| Formula | Space group | Case | Theory | Remark | Result | expt. |
|---|---|---|---|---|---|---|
| W4S3Se4Te | P3m1, #156 | at 1 GPa | PET-OMat-S+D3(BJ) (machine-learned potential) | - | volume 19.2 Å³ per atom | - |
| Mn3CoLi2O8 | R3m, #160 | +0.5% biaxial strain in the (0001) plane | BLYP+U | - | net magnetic moment 0.43 μB per atom | - |
| Si5Ge3 | P-43m, #215 | - | SevenNet-0 (machine-learned potential) | without LO-TO splitting | highest zone-center phonon frequency 368 cm⁻¹ | - |
| Mg2GeSiN4 | Pc, #7 | at 5 GPa | PBEsol | - | lattice constant a 5.033 Å; lattice constant b 5.334 Å; lattice constant c 8.205 Å; density 3.912 g/cm³; mean distance to the nearest neighbour 1.829 Å; shortest distance from Mg to its first shell of neighbours 2.036 Å | - |
| CoFeMn2 | Immm, #71 | +2.4% biaxial strain in the (001) plane | r2SCAN | - | calculated band gap 0.00 eV | - |
| ReTeMo2O12 | I4mm, #107 | - | PBE | - | volume 14.0 Å³ per atom | - |
| HgMgSe2 | R3m, #160 | - | HSE06@PBE | - | calculated smallest direct gap 1.078 eV | - |
| YTlGe2N4 | I-4, #82 | - | MACE-MPA-0 (machine-learned potential) | - | volume 14.7 Å³ per atom | - |
| dyscrasite (Ag3Sb) | Pmm2, #25 | -0.5% biaxial strain in the (001) plane | PBEsol | - | density of states within about 0.2 eV of the Fermi level 0.276 states/eV per atom; mean in-plane stress, positive in tension -0.624 GPa | - |
| aluminium arsenide (AlAs) | P63/mmc, #194 | - | rev-vdW-DF2 | - | lowest optical phonon at the zone centre (negative if imaginary) -129.6 cm⁻¹ | - |
| corundum-type indium sesquioxide | - | - | optB88-vdW | - | volume 13.1 Å³ per atom | volume = 12.61 Å³/atom (diffraction) |
| NbVO4 | Cmmm, #65 | - | r2SCAN | - | density of states within about 0.2 eV of the Fermi level 0.406 states/eV per atom; spin polarisation near the Fermi level 81.92 %; largest spin moment on one atom 1.328 μB | - |